Simulation summary

Sn2AlLiO6 (R3), +2.4% biaxial strain in the (0001) plane by PBEsol → volume 11.0 Å³ per atom
YbGeP2 (P3m1) by PET-OMat-S (machine-learned potential) (remark: doubtful: the cells may differ in a second way, such as a distortion that only some of them made, so their differences needn't come from the stated change) → volume 25.3 Å³ per atom
ZnS (P3m1), -2.4% biaxial strain in the (0001) plane by PET-OMat-S (machine-learned potential) → volume 19.5 Å³ per atom [experimental value: unstrained ZnS (16-layer polytype, P63mc): volume = 19.78 Å³/atom (diffraction)]
Cd5HgZn2Se8 (P3m1), -2% uniaxial strain along [0001] by SevenNet-l3i5+D3(BJ) (machine-learned potential) → volume 27.2 Å³ per atom
NiSi2 (I4/mcm), +1.6% biaxial strain in the (001) plane by PBEsol → density of states within about 0.2 eV of the Fermi level 0.328 states/eV per atom, energy relative to the unstrained cell 7.269 meV/atom, mean in-plane stress, positive in tension 5.836 GPa
InLiSeTe (I212121), +1.5% biaxial strain in the (001) plane by PBE → lattice constant a 6.280 Å, lattice constant b 6.474 Å, lattice constant c 12.09 Å, density 4.438 g/cm³, mean distance to the nearest neighbour 2.671 Å, shortest distance from Li to its first shell of neighbours 2.618 Å
TiSrN2 (P4/nmm), at 20 GPa by GW (G0W0 from PBE) → calculated smallest direct gap 1.651 eV [experimental value: TiSrN2 (P4/nmm) at ambient pressure: band gap = 1.63 eV (polycrystal, optical absorption edge)]
Au3Ag3Sb2 (R3m), at 8 GPa by r²SCAN+D4 → density of states within about 0.2 eV of the Fermi level 0.354 states/eV per atom
Ta2O5 (Pbam), -3% biaxial strain in the (001) plane by PBE0 → calculated band gap 5.22 eV [experimental value: unstrained Ta2O5 (phase not stated): band gap = 4.0 eV (approximate)]
2H-GaS by LDA (remark: without LO-TO splitting) → top optical phonon 369 cm⁻¹ [experimental value: highest zone-centre phonon = 359 cm⁻¹ (layered hexagonal, Raman spectroscopy)]
HfN (P63/mmc) by PET-OMAD-S (machine-learned potential) (remark: without LO-TO splitting) → top optical phonon 634 cm⁻¹
Pb4C3Ge (P3m1) by PET-OMAD-S (machine-learned potential) (remark: doubtful: it includes the strain energy of another functional's geometry) → energy of formation 1.28 eV per atom
ZrHfS4 (P-3m1), -2.4% uniaxial strain along [1-100] by PET-OMat-S+D3(BJ) (machine-learned potential) → volume 21.3 Å³ per atom
PbF4 (I4/mmm) by PBE+D3(BJ) (remark: doubtful) → lattice constant c 8.119 Å [experimental value: a = 4.247, c = 8.028 Å]
Al3ScO6 (R3) by r2SCAN → mean electron mass 2.66 electron masses
RuNiAl4 (R-3m) by PBEsol → energy of formation -0.34 eV per atom
Co2Ni2AlSi7 (Fmm2) by PBE → density of states within about 0.4 eV of the Fermi level 0.266 states/eV per atom
C15 Pd2Ca (Fd-3m), at 1.5 GPa by r2SCAN → density of states within about 0.2 eV of the Fermi level 0.510 states/eV per atom
BiFeSrBaO6 (F-43m), at 6 GPa by optB86b-vdW (remark: not the ground state) → largest spin moment on one atom 2.386 μB
CdTe, +1.5% biaxial strain in the (001) plane, other dimensions held by PBEsol+D3 → energy relative to the unstrained cell 3.960 meV/atom, mean in-plane stress, positive in tension 1.372 GPa
FeGeSiO6 (P2) by MACE-MPA-0 (machine-learned potential) → lowest optical phonon at the zone centre (negative if imaginary) -73.31 cm⁻¹
CaSrHf2O6 (P4/mmm), at 2.5 GPa by optB88-vdW → volume 13.5 Å³ per atom
FeK3F6 (Fm-3m) by mBJ (remark: doubtful) → hole mass (harmonic mean over directions) 3.810 m_e
Hf4CN2 (Cmme), at 10 GPa by revTPSS → calculated band gap 0.00 eV
Co9Pt2Mn (P-3m1) by r2SCAN → net moment 1.75 μB per atom
defect chalcopyrite CdGa2Te4 (I-4), +1.5% uniaxial strain along [001] by PBE → mean transverse strain -0.561 %
Zn2SeTe (R-3m) by AM05 (remark: doubtful: it includes the strain energy of another functional's geometry) → energy of formation -0.25 eV per atom
PtZrS4 (P2/m) by GW (G0W0 from PBE) → calculated band gap 1.37 eV
PtCu3 (Pm-3m) by r²SCAN+SOC (remark: doubtful) → density of states at the Fermi level 0.443 states/eV per atom, mean Fermi velocity 5.798 10⁵ m/s
Sn2Co3Mn3 (P-4m2) by revTPSS → net moment 1.57 μB per atom
In2GaAl2P5 (Cm) by HSE06@PBE → calculated smallest direct gap 2.479 eV
Ti3GeO8 (P3m1), +1% biaxial strain in the (11-20) plane by rigid-ion Morse (force field) → energy relative to the unstrained cell 1.799 meV/atom, mean in-plane stress, positive in tension 1.287 GPa